DFT-PBEsol run on cubic Na₃SbS₄, -2% uniaxial strain along [111] (remark: without LO-TO splitting) finished: top optical phonon = 376 cm-1
MACE-MPA-0 (machine-learned potential) run on platinum nickel silicide PtNiSi (space group F4̄3m) (remark: without LO-TO splitting) finished: top optical phonon = 241 cm-1
DFT-r2SCAN run on GaIn₂NAs₂ (space group P3m1) (remark: without LO-TO splitting) finished: top optical phonon = 592 cm-1
rigid-ion Morse (force field) run on cubic perovskite ZrBaO₃ (remark: without LO-TO splitting) finished: top optical phonon = 815 cm-1; vs measured: highest zone-centre phonon = 516 cm⁻¹ (cubic perovskite, single crystal, infrared reflectivity with Kramers-Kronig analysis)
DFT-PBE run on Hf₃Si₃N₈ (space group P6̄) (remark: without LO-TO splitting) finished: top optical phonon = 942 cm-1
PET-OMat-S (machine-learned potential) run on aluminum antimonide AlSb (space group Cmcm) (remark: without LO-TO splitting) finished: top optical phonon = 236 cm-1; vs measured: AlSb (F-43m): highest zone-centre phonon = 319 cm⁻¹ (infrared reststrahlen reflectivity)
PET-OMAD-S (machine-learned potential) run on cadmium mercury zinc telluride Cd₃HgZn₂Te₆ (space group Cm) (remark: without LO-TO splitting) finished: top optical phonon = 176 cm-1
PET-MAD-S 1.6 (machine-learned potential) run on wurtzite GaAs (space group P6₃mc) (remark: without LO-TO splitting) finished: top optical phonon = 261 cm-1; vs measured: GaAs (P63mc): highest zone-centre phonon = 267 cm⁻¹ (nanostructure, Raman scattering at room temperature)
PET-OMat-S (machine-learned potential) run on ScPd₅ intermetallic (space group F4̄3m) (remark: without LO-TO splitting) finished: top optical phonon = 323 cm-1
Tersoff (force field) run on GeSi₃ (space group Fmm2) (remark: without LO-TO splitting) finished: top optical phonon = 550 cm-1; vs measured: Si0.75Ge0.25 (diamond-type random alloy, Fd-3m): highest zone-centre phonon = 502 cm⁻¹ (film, 300 K, Raman scattering)
PET-OMat-S+D3(BJ) (machine-learned potential) run on PbCu₂SiSe₄ (space group I4̄) (remark: without LO-TO splitting) finished: top optical phonon = 365 cm-1
PBE+D3(BJ) run on 1T-HfS2 (space group P-3m1), -1% biaxial strain in the (0001) plane (remark: without LO-TO splitting) finished: top optical phonon = 339 cm-1; vs measured: unstrained HfS2 (P-3m1): highest zone-centre phonon = 336 cm⁻¹ (single crystal, Raman scattering)
PBE+D3(BJ) run on Sn₂S₃Se (space group Cm), -0.75% biaxial strain in the (100) plane (remark: without LO-TO splitting) finished: top optical phonon = 324 cm-1
CHGNet 0.3.0 (machine-learned potential) run on chalcopyrite MgSiN2 (space group I-42d), -1.2% biaxial strain in the (001) plane (remark: without LO-TO splitting) finished: top optical phonon = 751 cm-1; vs measured: unstrained MgSiN2 (wurtzite-derived orthorhombic, Pna21): highest zone-centre phonon = 1026 cm⁻¹ (powder, Raman)
DFT (LDA) run on tantalum niobium carbide TaNb₂C₃ (space group Immm), -2% biaxial strain in the (001) plane (remark: without LO-TO splitting) finished: top optical phonon = 646 cm-1
MACE-MPA-0+D3(BJ) (machine-learned potential) run on GeZrO₄ (space group R3̄m) (remark: doubtful: it relaxed to a cell whose proportions differ from the given one's by over 8%; without LO-TO splitting) finished: top optical phonon = 571 cm-1; vs measured: GeZrO4 (I41/a): highest zone-centre phonon = 802 cm⁻¹ (powder, Raman spectroscopy)
PET-MAD-S 1.6 (machine-learned potential) run on SiTi (space group Fm3̄m), -1% biaxial strain in the (001) plane (remark: without LO-TO splitting) finished: top optical phonon = 440 cm-1
MACE-MPA-0 (machine-learned potential) run on H₂FeSeO₅ (space group C2/c) (remark: without LO-TO splitting) finished: top optical phonon = 3163 cm-1
DFT-PBE run on gallium aluminum arsenide Ga₃AlAs₄ (space group Amm2), at 4 GPa (remark: without LO-TO splitting) finished: top optical phonon = 374 cm-1
EAM (force field) run on CoAl₃ intermetallic (space group Pm3̄m), +2.4% uniaxial strain along [111], other dimensions held (remark: without LO-TO splitting) finished: top optical phonon = 373 cm-1
PET-MAD-S 1.6 (machine-learned potential) run on AuSn₂ intermetallic (space group Fm3̄m) (remark: without LO-TO splitting) finished: top optical phonon = 111 cm-1
CHGNet 0.3.0 (machine-learned potential) run on PbSnSe2 (space group Pmm2), on the lattice of PbSnS2 (remark: without LO-TO splitting) finished: top optical phonon = 89 cm-1
DFT (LDA) run on ScYN2 (space group P4/mmm) (remark: without LO-TO splitting) finished: top optical phonon = 542 cm-1
PET-OMat-S (machine-learned potential) run on cesium hafnium titanium chloride Cs₄HfTiCl₁₂ (space group R3̄m) (remark: without LO-TO splitting) finished: top optical phonon = 338 cm-1
PET-OMat-S (machine-learned potential) run on Ca₃PCl₃ perovskite (remark: without LO-TO splitting) finished: top optical phonon = 262 cm-1
PBE+D3(BJ) run on 6H-CdI₂ (space group P3̄m1) (remark: without LO-TO splitting) finished: top optical phonon = 146 cm-1
DFT-PBEsol run on lithium lead aluminum phosphide LiPbAlP₂ (space group Pmmm) (remark: without LO-TO splitting) finished: top optical phonon = 435 cm-1
DFT-PBE run on GeTiO4 (space group Cmmm) (remark: without LO-TO splitting) finished: top optical phonon = 773 cm-1
MACE-MPA-0 (machine-learned potential) run on ScGaAl2O6 (space group R3) (remark: without LO-TO splitting) finished: top optical phonon = 674 cm-1
rigid-ion Morse (force field) run on Zn₂GeSnO₆ (space group R3) (remark: without LO-TO splitting) finished: top optical phonon = 809 cm-1
SevenNet-l3i5 (machine-learned potential) run on FeCo3B2 (space group Fmm2) (remark: without LO-TO splitting) finished: top optical phonon = 491 cm-1
MACE-MPA-0 (machine-learned potential) run on magnesium cadmium titanium oxide MgCdTi₄O₈ (space group F4̄3m) (remark: without LO-TO splitting) finished: top optical phonon = 607 cm-1